| Compound | Space group | System | Theory | Remark | Result | measured |
|---|---|---|---|---|---|---|
| tetragonal MnRh5Au2 | I4/mmm, #139 | - | MACE-MPA-0 (machine-learned potential) | not the ground state | lowest zone-centre optic mode frequency (negative when imaginary) 76.33 1/cm | - |
| trigonal ordered AlP0.5As0.5 | P-3m1, #164 | - | TPSS | doubtful: it includes the strain energy of another functional's geometry | formation energy per atom -0.3 eV per atom | - |
| Pb2FeTaO6 | P4/mmm | -3.6% biaxial strain in the (110) plane, other dimensions held | DFT-HSE06 | not the ground state | net magnetization 0.5 μ_B/atom | - |
| monoclinic In3BP2Sb2 | Cm, #8 | - | PET-MAD-S 1.6+D3(BJ) (machine-learned potential) | - | lowest zone-centre optic mode frequency (negative when imaginary) 36.41 1/cm | - |
| cubic Sc3In | Pm-3m, #221 | - | SCAN | - | average volume per atom 23 Å^3/atom | Sc3In (P63/mmc): volume 23.13 Å³/atom (diffraction) |
| tetragonal VPt5 | P4/mmm, #123 | - | DFT (LDA) | doubtful: it includes the strain energy of another functional's geometry | formation energy per atom -0.3 eV per atom | - |
| monoclinic Na2CN2 (sodium cyanamide) | C2/m, #12 | - | GLLB-SC | - | calculated min. direct gap 6.263 eV | - |
| CrCu2ZnN | P4/mmm | -4.5% biaxial strain in the (001) plane, other dimensions held | PBEsol+SOC | - | net magnetization 0.2 μ_B/atom | - |
| orthorhombic CS2 (carbon disulphide) | Cmce, #64 | under 2 GPa | DFT (LDA) | - | lowest zone-centre optic mode frequency (negative when imaginary) 67.91 1/cm | - |
| tetragonal Mg2Ni | I4/mcm, #140 | - | DFT-PBEsol | - | total energy with respect to the P6222 structure 6.28 meV/atom | - |
| rhombohedral Ti3Nb4N7 | R-3m, #166 | - | DFT-PBEsol | - | density of electronic states g(E) within roughly 0.4 eV on either side of the Fermi level 0.442 states/eV per atom | - |
| tetragonal CrAu2Ni | I-4m2, #119 | - | DFT-r2SCAN | - | formation energy per atom 0.0 eV per atom | - |
| rhombohedral Rb3K2AuSb2 | R-3m, #166 | - | DFT-r2SCAN | - | conduction-band effective mass 0.22 m_0 | - |
| monoclinic TaNbPdSe6 | Cm, #8 | - | HSEsol | - | density of electronic states g(E) within roughly 0.2 eV on either side of the Fermi level 0.125 states/eV per atom | - |
| tetragonal Mg2SnO4 (magnesium orthostannate) | I-42d, #122 | - | DFT-PBEsol | - | lowest zone-centre optic mode frequency (negative when imaginary) 81.93 1/cm; orientationally averaged electronic relative permittivity εr,∞ 3.451; directionally averaged long-wavelength refractive index 1.858; double refraction (ne − no) -0.030 | - |
| cubic titanium monocarbide | - | - | BLYP | - | calculated band gap Eg 0.0 eV | - |
| CdI2-type ferrous bromide | P-3m1, #164 | moments aligned in the same direction | DFT (LDA) | - | density of electronic states g(E) within roughly 0.4 eV on either side of the Fermi level 0.927 states/eV per atom; spin polarization near EF -93.39 %; maximum local spin moment 3.375 Bohr magnetons | FeBr2 (P-3m1): ordered moment 3.9 μB (for Fe) |
| tetragonal Fe6Co2PtNi | P4mm, #99 | - | DFT-HSE06 | - | density of electronic states g(E) within roughly 0.2 eV on either side of the Fermi level 0.268 states/eV per atom; spin polarization near EF -22.53 %; maximum local spin moment 3.502 Bohr magnetons | - |
| rhombohedral W3Ti2Si2C7 | R3m, #160 | under 6 GPa | PET-OMAD-S (machine-learned potential) | - | average volume per atom 12 Å^3/atom | - |
| rhombohedral Ni5Sn | R32, #155 | magnetic ordering: ferromagnetic | DFT-r2SCAN | - | net magnetization 0.3 μ_B/atom | - |
| In3Al2P5 | R3m | -2% biaxial strain in the (11-20) plane | GW (G0W0@PBEsol) | - | calculated min. direct gap 1.880 eV | In3Al2P5 (alloy, P63mc): band gap 2.23 eV (nanostructure, 300 K, photoluminescence) |
| hexagonal Mo3InO9 | P6mm, #183 | uniaxial strain ε = +2.4% along [0001] | DFT-PBEsol | - | density of electronic states g(E) within roughly 0.4 eV on either side of the Fermi level 0.312 states/eV per atom; spin polarization near EF 14.54 %; maximum local spin moment 0.206 Bohr magnetons; strain energy Es 1.472 meV/atom; uniaxial stress (tension positive) 1.671 GPa | - |
| trigonal HfMo2Si3C6 | P3m1, #156 | - | DFT-r2SCAN | - | formation energy per atom 0.0 eV per atom | - |
| cubic SrPtSn | P213, #198 | - | MACE-MPA-0 (machine-learned potential) | - | bulk elastic modulus 49 GPa | - |
| HfNbPtS6 | P3m1 | +2% uniaxial strain along [11-20], other dimensions held | r²SCAN+D3(BJ) | - | power reflection coefficient at 589 nm 36.03 %; refractive index at 589 nm 3.692; absorption index k at 589 nm 1.034; refractive index at 193 nm 2.143; absorption index k at 193 nm 1.815 | - |
| tetragonal K2HfBr5I | I4mm, #107 | - | r²SCAN+rVV10 | - | average volume per atom 34 Å^3/atom | - |
| cubic ordered Ta2.75Nb0.25Cr | Pm-3m, #221 | uniaxial strain ε = -2% along [111] | DFT-PBEsol | - | calculated band gap Eg 0.0 eV | - |
| orthorhombic W2Ru5Ir | Amm2, #38 | - | DFT-PBEsol | - | calculated band gap Eg 0.0 eV | - |
| ε-elemental iron | - | +3.6% [11-20]/[1-100] shear strain | MN12-SX | - | calculated band gap Eg 0.0 eV | unstrained Fe (Im-3m): band gap 0 eV (a metal, no gap) |
| trigonal Ca2SbI | P3m1, #156 | - | DFT-PBEsol | - | lowest zone-centre optic mode frequency (negative when imaginary) 50.50 1/cm; orientationally averaged electronic relative permittivity εr,∞ 5.934; directionally averaged long-wavelength refractive index 2.436 | - |
| hexagonal ordered Ta0.5Nb0.5C | P-6m2, #187 | under 20 GPa | DFT-PBEsol | without LO-TO splitting | highest-frequency Γ mode without LO–TO splitting 802 1/cm | - |
| PuSi2 | P6/mmm | - | DFT (LDA) | not the ground state | density of electronic states g(E) within roughly 0.2 eV on either side of the Fermi level 2.413 states/eV per atom; average vF 1.291 10⁵ m/s; spin polarization near EF 69.70 %; maximum local spin moment 4.670 Bohr magnetons | - |